TiSnS4 in Imma, -0.75% biaxial strain in the (100) plane
functional: PET-OMAD-S (machine-learned potential)
average volume per atom: 20.8 A^3/atom

ordered W0.5Mo0.5S2 in #160, (0001) plane strained biaxially by +1%
functional: PBE+D3(BJ)
average volume per atom: 17.5 A^3/atom

SiO2 in P6222, -2.25% uniaxial strain along [0001]
functional: LDA
average volume per atom: 13.4 A^3/atom
experiment: unstrained SiO2 (P6222): volume 13.23 Å³/atom (diffraction)

paraguanajuatite (bismuth triselenide)
functional: PBE+D3
average volume per atom: 29.0 A^3/atom
experiment: volume 28.38 Å³/atom (diffraction)

Cr4CN3 in #47
functional: GGA-PBEsol
average volume per atom: 8.3 A^3/atom

SmLa in #221
functional: GGA-PBEsol
average volume per atom: 33.8 A^3/atom

ZrNb4VN6 in #156
functional: PET-OMat-S (machine-learned potential)
average volume per atom: 10.9 A^3/atom

Ti3Nb3Al2C4 in #156
functional: PET-MAD-S 1.6 (machine-learned potential)
average volume per atom: 13.0 A^3/atom

ordered In0.625Ga0.375 in #47
functional: GGA-PBEsol
average volume per atom: 22.7 A^3/atom

PbHf3Se8 in #65, uniaxially strained by -0.75% along [010]
functional: GGA-PBEsol
average volume per atom: 26.6 A^3/atom

ordered AlSe0.5S0.5 in #156, (0001) plane strained biaxially by +4.5%
functional: r²SCAN+D3(BJ)
average volume per atom: 24.7 A^3/atom

ordered Sn0.25Si0.75 in #11
functional: r²SCAN
average volume per atom: 23.2 A^3/atom

cubic perovskite BaCrO3 in #221
functional: GGA-PBEsol
remark: not the ground state
average volume per atom: 11.7 A^3/atom

CsCl-type rubidium chloride, (111) plane strained biaxially by +3%
functional: GGA-PBEsol
average volume per atom: 30.4 A^3/atom
experiment: unstrained RbCl (Fm-3m): volume 35.60 Å³/atom (diffraction)

monoclinic disilver carbonate, (100) plane strained biaxially by +3%
functional: vdW-DF-C09
average volume per atom: 12.4 A^3/atom
experiment: unstrained Ag2CO3 (P21/m): volume 12.57 Å³/atom (diffraction)

FeB-type TiSi in Pnma, +3% uniaxial strain along [010]
functional: MACE-MPA-0 (machine-learned potential)
average volume per atom: 14.9 A^3/atom

Ge5SSeTe3 in Cm, +3% uniaxial strain along [010]
functional: GGA-PBE
average volume per atom: 26.0 A^3/atom

LiBF4 (lithium borofluoride) in #63
functional: r²SCAN
average volume per atom: 10.3 A^3/atom
experiment: LiBF4 (P3121): volume 12.67 Å³/atom (200 K, diffraction)

HfZr3CN3 in #38
functional: PET-OMat-S (machine-learned potential)
average volume per atom: 12.3 A^3/atom

AlVAs2Br2 in #119, (001) plane strained biaxially by +1%
functional: MACE-MPA-0 (machine-learned potential)
average volume per atom: 23.4 A^3/atom

orthorhombic magnesium germanium nitride, uniaxially strained by -0.75% along [001]
functional: SevenNet-l3i5 (machine-learned potential)
average volume per atom: 12.0 A^3/atom

ordered Ge0.5Si0.5AsCl in #5, (001) plane strained biaxially by +2.25%
functional: LDA
average volume per atom: 27.2 A^3/atom

Fe2PtNi in #65
functional: EAM (force field)
average volume per atom: 11.8 A^3/atom

V2Ni in Fm-3m
functional: PET-OMat-S (machine-learned potential)
average volume per atom: 14.5 A^3/atom